{"formula": "orthorhombic NiO4P", "sg": "Cmcm", "xc": "r²SCAN+U", "cell volume per atom [Å^3/atom]": 10.5}
{"formula": "rhombohedral EuO7RbV2", "sg": "R3", "xc": "r²SCAN", "cell volume per atom [Å^3/atom]": 18.8}
{"formula": "cubic F3V", "sg": "Fd-3m", "xc": "r²SCAN", "cell volume per atom [Å^3/atom]": 17.3, "lab value": "F3V (R-3c): volume 12.95 Å³/atom (diffraction)"}
{"formula": "tetragonal Ag2KPS4", "sg": "I-42m", "xc": "r²SCAN", "cell volume per atom [Å^3/atom]": 22.7, "lab value": "volume 22.56 Å³/atom (diffraction)"}
{"formula": "rhombohedral Br5InTl4", "sg": "R-3m", "xc": "r²SCAN+rVV10", "cell volume per atom [Å^3/atom]": 30.6}
{"formula": "hexagonal FeH3K", "sg": "P63/mmc", "xc": "r²SCAN", "cell volume per atom [Å^3/atom]": 13.1}
{"formula": "KLi2Ag3S3", "sg": "P63/mcm", "xc": "r²SCAN+rVV10", "cell volume per atom [Å^3/atom]": 20.9}
{"formula": "LiBaP", "sg": "P63/mmc", "xc": "r²SCANh", "cell volume per atom [Å^3/atom]": 25.6}
{"formula": "monoclinic AcO6Ra2Ta", "sg": "C2/m", "xc": "r²SCANh", "cell volume per atom [Å^3/atom]": 17.3}
{"formula": "orthorhombic Cd3Mg13Ni4Sm4", "sg": "Amm2", "case": "nonmagnetic calculation", "xc": "r²SCAN", "cell volume per atom [Å^3/atom]": 21.5}
{"formula": "chalcopyrite MgP2Si", "xc": "PBE", "cell volume per atom [Å^3/atom]": 21.2, "lab value": "volume 20.65 Å³/atom (diffraction)"}
{"formula": "monoclinic Ag2RhSe4Sn", "sg": "P2/m", "xc": "r²SCAN", "cell volume per atom [Å^3/atom]": 21.0}
{"formula": "MgGa2O(BO3)2", "sg": "R32", "xc": "r²SCAN", "cell volume per atom [Å^3/atom]": 12.4}
{"formula": "tetragonal Cl2CsLi", "sg": "P4/mmm", "xc": "r²SCAN", "cell volume per atom [Å^3/atom]": 35.5}
{"formula": "monoclinic BaCa2Cd5Zn", "sg": "C2/m", "xc": "r²SCAN", "cell volume per atom [Å^3/atom]": 27.1}
{"formula": "rhombohedral Co3O8V3", "sg": "R-3m", "xc": "r²SCAN", "cell volume per atom [Å^3/atom]": 10.3}